DFT results

Compound & Symmetry & System & Functional & Remark & Result & experimental value \\
\hline
ordered YAlGe$_{0.5}$Si$_{0.5}$(010) & Amm2, orthorhombic & t$_{film}$ = 6.0 Å & GGA-PBE & doubtful & N(E) within ~0.2 eV of E$_{F}$ 0.534 states/eV per atom & - \\
ordered Hf$_{0.5}$Ti$_{0.5}$O$_{2}$ & C2/m, monoclinic & Bi$_{Ti}$ center, x_Bi = 16.7% & r²SCAN & - & total spin moment per cell 1 μ_B; largest on-site spin moment 0.193 μ_B & - \\
FeNa$_{2}$O$_{4}$ & Cmcm, orthorhombic & Mg$_{Na}$ center (6-fold site), x_Mg = 8.33% & r2SCAN+rVV10 & - & total spin moment per cell 13 μ_B; largest on-site spin moment 1.485 μ_B & - \\
ordered Si$_{2.5}$Ge$_{0.5}$N$_{4}$ & Pm, monoclinic & neutral V$_{Si}$ center (site 5 of 5), supercell size: 28 atoms & GGA-PBE & - & total spin moment per cell 3.951 μ_B & - \\
hexagonal Pd$_{2}$Si(10$\bar{1}$0) & - & t$_{film}$ = 11.1 Å & GGA-PBEsol & - & vacuum work function 4.73 eV & Pd2Si (P-62m): work function 5.1 eV \\
InAgTe$_{2}$ & R3m, rhombohedral & - & revPBE & - & theoretical electronic band gap 0.00 eV & InAgTe2 (chalcopyrite, I-42d): band gap 0.96 eV \\
zinc-blende BP & F-43m & - & PBEsol+D3 & doubtful: it includes the strain energy of another functional's geometry & formation enthalpy -0.46 eV atom⁻¹ & formation enthalpy -115 kJ/mol (give or take 0.024, from β-rhombohedral boron and white phosphorus, at 298 K, by fluorine combustion calorimetry) \\
CuAu-ordered GaSb$_{0.5}$As$_{0.5}$ & - & - & PET-MAD-S 1.6 (machine-learned potential) & - & incompressibility 56 GPa & - \\
tetragonal YBa2Cu3O6 & P4/mmm & - & GGA-PBE & doubtful & N(E) within ~0.4 eV of E$_{F}$ 0.266 states/eV per atom & - \\
ZrHf$_{2}$S$_{5}$Se & Cm, monoclinic & - & PET-OMat-S+D3(BJ) (machine-learned potential) & without LO-TO splitting & highest phonon wavenumber at q = 0 (without LO–TO splitting) 331 cm⁻¹ & - \\
AlCdCuMn(110) & P4mm, tetragonal & t$_{film}$ = 8.0 Å & GGA-PBEsol & - & vacuum work function 4.45 eV & - \\
MgTa2O6 & Amm2 & - & GGA-PBEsol & - & theoretical electronic band gap 3.59 eV & MgTa2O6 (P42/mnm): optical gap 4.28 eV (at an unstated temperature, from the absorption edge in transmission, on a single crystal) \\